{"compound": "In2O3", "space_group": "No. 12", "system": "at a pressure of 4 GPa", "method": "AM05", "calculated direct gap Eg,dir [eV]": 0.795, "lab value": "In2O3 (cubic bixbyite, Ia-3) at ambient pressure: band gap = 2.7 eV (single crystal, photoemission)"}
{"compound": "Nb2V2Si3", "space_group": "No. 12", "method": "r2SCAN meta-GGA", "ρ [g/cc]": 6.089, "average nearest-neighbor distance [Å]": 2.477, "a [Å]": 9.642, "cell parameter along the b axis [Å]": 3.469, "c lattice constant [Å]": 6.593, "conventional unit cell angle β [deg]": 113.1}
{"compound": "LiLuS2", "space_group": "R-3m", "method": "PET-OMat-S (machine-learned potential)", "second-order elastic constant C44 [GPa]": 20.64, "Voigt-Reuss-Hill Poisson ratio ν_VRH": 0.246, "vL (polycrystal) [km/s]": 4.214, "transverse acoustic velocity vT in polycrystalline form [km/s]": 2.444, "θD^el [K]": 300.2}
{"compound": "CO2", "space_group": "No. 136", "system": "at a pressure of 1 GPa", "method": "HISS", "conduction-band effective mass [m_e]": 0.72}
{"compound": "Sr4CoAg3", "space_group": "No. 166", "method": "r2SCAN meta-GGA", "remark": "not the ground state", "transverse acoustic velocity vT in polycrystalline form [km/s]": 1.669, "θD^el [K]": 180.1}
{"compound": "C2H6Cl5SeTa", "space_group": "No. 36", "system": "shear strain of +1.12% between the [001] and [100] directions", "method": "DFT-LDA", "remark": "doubtful: the cell may not be fully relaxed", "hole effective mass mh* harmonically averaged over directions [m_e]": 4.180}
{"compound": "BeAg2VSe4", "space_group": "No. 82", "method": "MACE-MPA-0 (machine-learned potential)", "second-order elastic constant C44 [GPa]": 18.77, "Voigt-Reuss-Hill Poisson ratio ν_VRH": 0.358, "vL (polycrystal) [km/s]": 3.641, "transverse acoustic velocity vT in polycrystalline form [km/s]": 1.712, "θD^el [K]": 200.0}
{"compound": "Au3Cd", "space_group": "No. 139", "system": "ε_[110] = -1%, uniaxial", "method": "PET-OMat-S (machine-learned potential)", "E(ε) − E(0) [meV/atom]": 0.359, "uniaxial stress (+ tensile, − compressive) [GPa]": -0.624}
{"compound": "Ga2AlB2As5", "space_group": "No. 8", "system": "(010) in-plane biaxial strain of +1%", "method": "DFT (PBEsol)", "V/N [Å³/atom]": 19.1}
{"compound": "CsCl-type FeAl", "system": "(111) in-plane biaxial strain of +1.6%", "method": "DFT (PBEsol)", "V/N [Å³/atom]": 11.8, "lab value": "unstrained FeAl (Pm-3m): volume = 12.32 Å³/atom (diffraction)"}
{"compound": "Nb2FeIr", "space_group": "No. 123", "method": "DFT (PBEsol)", "near-Fermi-level density of states (DOS, window half-width ≈ 0.2 eV) [states/eV per atom]": 1.151, "mean Fermi speed [10⁵ m/s]": 3.996, "spin polarisation in the vicinity of the Fermi level [%]": -24.73, "GH [GPa]": 53.82, "VRH-averaged elastic modulus E [GPa]": 149.9, "second-order elastic constant C11 [GPa]": 266.1}
{"compound": "calcite-type FeBO3", "system": "ε_[0001] = -1%, uniaxial", "method": "r2SCAN meta-GGA", "a [Å]": 4.634, "c lattice constant [Å]": 14.30, "ρ [g/cc]": 4.295, "average nearest-neighbor distance [Å]": 1.508, "smallest first-neighbour distance of iron [Å]": 2.022, "distance from iron to the furthest atom in its first coordination sphere [Å]": 2.022, "lab value": "unstrained FeBO3 (rhombohedral calcite structure, R-3c): a = 4.626, c = 14.493 Å (single crystal); unstrained FeBO3 (trigonal, R-3c): density = 4.28 g/cm³ (298 K, X-ray density)"}
{"compound": "CoAg3Au3In5", "space_group": "No. 156", "method": "N12", "net magnetization [μB/atom]": 0.11}
{"compound": "Hf4N2AsS", "space_group": "No. 187", "method": "r2SCAN meta-GGA", "R at 589 nm [%]": 54.75, "RI at 589 nm": 3.142, "imaginary part of the refractive index at 589 nm": 3.258, "RI at 193 nm": 1.995, "imaginary part of the refractive index at 193 nm": 1.601}
{"compound": "MgNi4Ga3", "space_group": "R-3m", "system": "at 8 GPa", "method": "SevenNet-0 (machine-learned potential)", "V/N [Å³/atom]": 12.1}
{"compound": "Zr3Pt2NiGe3", "space_group": "No. 156", "method": "BLYP", "calculated energy band gap [eV]": 0.92}